Computed values

r2SCAN+rVV10 run on orthorhombic BiTe₂Y₃ in Immm finished: ρ = 6.82 g/cc, formation energy ΔEcp relative to the most competing phases = 14 meV/atom, cohesive energy of the solid = 4.86 eV atom⁻¹, N(EF) = 0.47 per eV per atom
r²SCAN run on trigonal AlSe₃Si in P3̄1m, neutral vacant selenium site finished: change in total supercell magnetisation on introducing a vacancy = 0.00 μ_B
r2SCAN+rVV10 run on BaErAuSe3 in Cmcm finished: ρ = 7.86 g/cc, formation energy ΔEcp relative to the most competing phases = 23 meV/atom
the study of a defect (r2SCAN+rVV10, against HSE06's band edges) run on tetragonal As₄Cd₂SiSn in I4̄, carbon at the arsenic position finished: mid-gap defect formation energy in the most favourable chemical-potential limit = 2.72 eV
r²SCAN run on orthorhombic AlFeNb in Amm2 finished: mean atomic volume = 14.5 A^3/atom
r2SCAN+rVV10 run on monoclinic AgGaTe₃Zn in Cm finished: electron effective mass for density of states calculations = 0.11 m0, density of states effective mass of holes mdh = 1.91 m0, minimum energy separation to the next conduction band for states near the CBM = 1.36 eV, smallest principal value of the conduction-band effective mass tensor = 0.09 m0, heaviest principal electron mass = 0.15 m0, abs(Ec↑ − Ec↓) = 0.00 eV
the study of a defect (r2SCAN+rVV10, along one configuration coordinate) run on tetragonal As₄MgSn₂Zn in I4̄, chromium at the tin position finished: defect luminescence FWHM at room temperature = 0.22 eV, defect Huang-Rhys factor S = 8.4
r2SCAN+rVV10 run on hexagonal InN₂Y₃ in P6₃/mmc finished: modulus of rigidity = 72 GPa, Young's modulus of elasticity = 178 GPa
r2SCAN+rVV10 run on orthorhombic OSiZr₃ in Cmcm finished: mean atomic volume = 16.4 A^3/atom
HSE run on tetragonal Al₂Cd₅Te₈ in I4̄m2 finished: calculated band gap Eg = 1.97 eV
r²SCAN run on tetragonal CaSe₂Sn in P4/mmm finished: ρ = 4.90 g/cc, formation energy ΔEcp relative to the most competing phases = 24 meV/atom, cohesive energy of the solid = 3.96 eV atom⁻¹, N(EF) = 0.00 per eV per atom
r²SCAN run on Ni2Ir in Immm finished: bulk elastic modulus = 251 GPa
PET-MAD, on structures that it relaxed and DFT didn't run on MnSb2O4 in P42/mbc, (110) surface (remark: on (110), next to Mn) finished: activation energy for dissociative chemisorption of H₂(g) (ML potential energies and geometries) = 0.416 eV, MLIP activation barrier Ea for dissociation of adsorbed H₂ at MLIP-optimized geometries = 1.23 eV, MLIP transition-state energy for H₂ dissociation on MLIP-relaxed structures = 0.42 eV, dissociative adsorption energy of H₂ with fragments on neighboring sites, relaxed and evaluated with a machine-learned potential = -0.70 eV
r2SCAN+rVV10 run on monoclinic O₅Pb₂U in C2/c finished: net magnetic moment μ = 0.00 Bohr magnetons per atom
r²SCAN run on monoclinic AsInTe₃ in P2₁/m finished: E_f = -0.19 eV atom⁻¹
PBEsol ΔSCF, scaled to measurement run on Sr2H2Te in I4/mmm finished: estimated energy of the first Ce³⁺ 4f–5d absorption band = 2.20 eV
r²SCAN run on (110)-oriented ε-vanadyl phosphate surface in Cc (remark: may be polar) finished: E_surf = 1.20 J/m²
r²SCAN run on hexagonal GeN₂Sc₃ in P6₃/mmc finished: surface energy of the most stable facet and termination = 1.38 J/m², work function ϕ of the energetically favoured termination of the easiest-to-form crystal face = 2.94 eV
r²SCAN run on monoclinic CsSbSe₂ in P2₁/c finished: bulk elastic modulus = 16 GPa
r²SCAN run on Tm4Co2Cd3 in P2/m finished: modulus of rigidity = 33 GPa, Young's modulus of elasticity = 84 GPa
r2SCAN+U run on monoclinic Ba₂O₄V in P2₁/c finished: ρ = 5.33 g/cc, formation energy ΔEcp relative to the most competing phases = -8 meV/atom
r2SCAN+rVV10 run on LiNbO3-type O₃PbZn finished: modulus of rigidity = 59 GPa, Young's modulus of elasticity = 157 GPa
r²SCAN run on rhombohedral C₂NTa₄ in R3̄m, dilute limit of Mg doping finished: solution energy of Mg = -0.94 eV, magnesium solution energy E_sol at saturation = -0.02 eV, volume change per Mg solute atom = -1.6 Å^3
r²SCAN run on Ta2V3Mn in R-3m finished: E_f = -0.19 eV atom⁻¹
r2SCAN+DMFT at 600 K with a fixed double counting run on cubic Fe₃Pd in Fm3̄m, double counting: fixed, kelvin: 600 finished: share of the density of states projected onto magnetic ions at the poorer gap edge in dynamical mean-field theory (0 if there is no gap or a wide band sets it) = 0.00 %
HSE run on cubic Li₃Mo₂Nd₃O₁₂ in Ia3̄d (remark: 4f levels left out) finished: calculated smallest direct gap = 3.95 eV
r²SCAN run on (112̄)-oriented monoclinic Mo₅Nb₂Ti₅ surface in C2/m finished: E_surf = 2.57 J/m²
a search for surface states (r2SCAN) run on tetragonal Pt₄S₃Se in P4̄m2 finished: surface band gap (semilocal DFT) = 0.51 eV
r2SCAN+rVV10 run on monoclinic In₂Sb₄SnZn in Pc finished: net magnetic moment μ = 0.00 Bohr magnetons per atom
r2SCAN+U, scaled to measurement run on monoclinic calcium tellurite in P2₁ finished: photoluminescence (PL) emission energy of divalent manganese from r2SCAN with a Hubbard U correction = 1.68 eV
r²SCAN run on Ni3Sn-type La3Al in P63/mmc finished: mean formation energy of a set of vacancies = 0.95 eV
r²SCAN run on (101̄0)-oriented hexagonal chromium arsenide surface in P6₃/mmc (remark: on (10−10), with the saddle 0.73 eV below the gas) finished: activation barrier Ea for dissociative adsorption of H₂O(g) calculated with the r2SCAN functional = 0.00 eV